DFT results

Q: What does PBEsol+DMFT at 600 K with a fixed double counting, paramagnetic give for LaCo12B6 (No. 166) (double counting: fixed, kelvin: 600)?
A: The calculated paramagnetic-phase band gap from dynamical mean-field theory is 0.0 eV, the m*/m_DFT from DMFT is 1.6, the coefficient of the T-linear electronic heat capacity per formula unit in DMFT is 116.0 mJ/(mol K²), the largest persistent on-site moment along one axis in the paramagnetic DMFT solution is 0.4 μB and the largest equal-time local moment along one axis in DMFT is 1.50 μB.

Task: estimate the PBE0 result for BeP2O6 (No. 96).
Answer: magnetic moment 0.00 μ_B/atom

Q: What does GGA-PBE give for Nd2Sb (No. 139)?
A: The mean atomic volume is 31.0 A^3/atom.
When it is measured, the volume is 29.85 Å³/atom (298 K, diffraction).

Task: estimate the r²SCAN result for ThScPt2In (No. 136) (non-spin-polarized).
Answer: ΔE_f -1.15 eV/atom

Task: estimate the rev-vdW-DF2 result for BaPb2P2 (No. 194).
Answer: mass density 6.12 g/cm3, decomposition energy ΔE_d (compound minus competing phases) 42 meV per atom and density of states at the Fermi level 0.00 per eV per atom

Q: What does r²SCAN give for Na2MnH2O (No. 14)?
A: The ΔE_f is -0.82 eV/atom.

Task: estimate the r²SCAN result for Zr6RuSi2 (No. 87).
Answer: ΔE_f -0.63 eV/atom

Task: estimate the r²SCAN result for (H3O)GeF5 (P21).
Answer: mass density 2.80 g/cm3, decomposition energy ΔE_d (compound minus competing phases) -32 meV per atom and crystal binding energy relative to isolated atoms 3.79 eV/atom

Task: estimate the r²SCAN result for Sc2Cr4Al3C3 (No. 12).
Answer: ΔE_f -0.41 eV/atom

Task: estimate the r²SCAN result for Ta2FeSi2 (No. 71).
Answer: maximum magnetic moment on an individual atom 1.71 μB, μ_0M 0.28 T, absolute DOS spin polarization at E_F 38 % and energy of the lowest non-ferromagnetic order relative to the ferromagnetic state 33 meV per magnetic atom

Q: What does r2SCAN+U give for CaNi3O4 (No. 223)?
A: The magnetic moment is 0.00 μ_B/atom.

Q: What does a test of r2SCAN+U's magnetic order (no splitting calculated) give for MnTeO4 (No. 109)?
A: The mean AM spin splitting at the HSE06 level is 0.000 eV.

Task: estimate the PBEsol+DMFT at 600 K, paramagnetic result for RuNbO4 (No. 109) (double counting: following, kelvin: 600).
Answer: calculated paramagnetic-phase band gap from dynamical mean-field theory 0.0 eV, largest persistent on-site moment along one axis in the paramagnetic DMFT solution 0.7 μB and largest equal-time local moment along one axis in DMFT 1.45 μB

Q: What does r2SCAN+rVV10 give for PrThSbS (No. 186)?
A: The mean atomic volume is 28.2 A^3/atom.

Task: estimate the GGA-PBE result for Rb3BiBr6 (No. 14).
Answer: ΔE_f -1.40 eV/atom

Task: estimate the HSE06 result for LiAl(SO4)2 (No. 5).
Answer: mean atomic volume 15.2 A^3/atom